We ran r²SCAN on Zr₂V in P-6m2, hexagonal and found that its density of states N(E) averaged over approximately E_F ± 0.2 eV is 1.151 states/eV per atom.

We ran GGA-PBE on TaNbC2 in P-6m2 (+3% uniaxial strain along [11-20], other dimensions held) (remark: doubtful) and found that its ΔE vs. the undeformed cell is 10.45 meV per atom.

When MnI₂ in P4/mmm, tetragonal is calculated with PBE+D3(BJ) (remark: not the ground state; doubtful), the density of states N(E) averaged over approximately E_F ± 0.2 eV is 0.376 states/eV per atom, the avg. Fermi velocity v_F is 2.363 10⁵ m/s and the spin polarization near E_F is -55.82 %.

We ran r²SCAN on YLaAl₂O₆ in P-3m1, trigonal and found that its formation energy per atom is -3.47 eV atom⁻¹.

We ran r²SCAN on LaAgSb₂ in P4/nmm, tetragonal (under biaxial strain of -2.4% in the (100) plane) and found that its V/N is 26.0 Å³ per atom.

We ran rVV10 on hexagonal GeSb₄Te₇ (under biaxial strain of +1% in the (0001) plane) and found that its a-axis lattice constant is 4.422 Å, its unit cell dimension c is 23.68 Å, its calculated density is 6.016 g/cm3, its mean NN distance is 3.084 Å, its shortest bond length from Sb to its first coordination sphere is 3.068 Å and its maximum distance from Sb to its first-shell neighbors is 3.257 Å. In experiments on unstrained GeSb4Te7 (hexagonal, P-3m1), a = 4.21, c = 23.65 Å. In experiments on unstrained GeSb4Te7 (trigonal, P-3m1), the density is 6.503 g/cm³ (calculated from lattice parameters).

We ran r²SCAN on a sheet of Ga2SeS (+4% biaxial strain in its plane) (remark: doubtful) and found that its E_vac − E_CBM is 4.41 eV.

When Au₃PS₃ in R3c, rhombohedral is calculated with PET-OMat-S (machine-learned potential), the incompressibility is 31 GPa.

We ran GLLB-SC on Ga2B2N3As in Pmm2 (at 8 GPa) and found that its calculated lowest direct bandgap is 2.140 eV.

We ran GGA-PBEsol on MgSnAs₂ in R3m, rhombohedral (-4.5% strain along [0001], no Poisson relaxation) and found that its mean NN distance is 2.541 Å, its shortest bond length from Sn to its first coordination sphere is 2.526 Å and its maximum distance from Sn to its first-shell neighbors is 2.700 Å.

We ran TPSS on Ca₂BiNbO₆ in I4/m, tetragonal and found that its hole conductivity effective mass (directional harmonic mean) is 0.451 m₀.

When BaHfFe₂Si₂ in P4mm, tetragonal is calculated with SevenNet-0 (machine-learned potential), the formation energy per atom is -0.40 eV atom⁻¹.

We ran GGA-PBEsol on Bi₂ScAlO₆ in P4/mmm, tetragonal (remark: doubtful) and found that its hole conductivity effective mass (directional harmonic mean) is 1.429 m₀.

When HfSnO₄ in P-4m2, tetragonal is calculated with HSE, the calculated energy band gap is 3.37 eV.

We ran PBE0 on Ge₅Si₃ in P3m1, trigonal (1.5 GPa) and found that its calculated lowest direct bandgap is 1.658 eV.

When LiSrP in P-62m, hexagonal is calculated with r2SCAN+rVV10 (remark: doubtful: it includes the strain energy of another functional's geometry), the formation energy per atom is -1.12 eV atom⁻¹.

When PtNiGe₂ in Pmn2₁, orthorhombic is calculated with revPBE, the calculated energy band gap is 0.00 eV.

When Pb3Ti2SnO9 in P4mm is calculated with r²SCAN, the V/N is 13.0 Å³ per atom.

We ran GGA-PBE on NbSi₃C₂Ge₂ in P3m1, trigonal (remark: doubtful: it includes the strain energy of another functional's geometry) and found that its formation energy per atom is 0.21 eV atom⁻¹.

We ran DFT-LDA on Al2AsSb in P3m1 and found that its Debye temperature from elastic constants is 319.5 K.

When PbTiO₃ in I4/mcm, tetragonal (8 GPa) is calculated with PET-OMAD-S (machine-learned potential), the V/N is 11.6 Å³ per atom. Experiment gives PbTiO3 (P4mm) at ambient pressure a volume of 12.62 Å³/atom (298 K, diffraction).

When BaTiO₃ in C222₁, orthorhombic is calculated with GGA-PBE, the electron effective mass is 0.69 m₀. In the lab, BaTiO3 (phase not stated) shows an electron mass of 10 m_e (smallest effective mass, slightly oxygen-deficient).

When NaFeTiF6 in P321 is calculated with PBE+U, the a-axis lattice constant is 9.212 Å and the unit cell dimension c is 4.754 Å.

We ran HSE on Pb₂ZrTiO₆ in R3m, rhombohedral and found that its calculated lowest direct bandgap is 4.281 eV.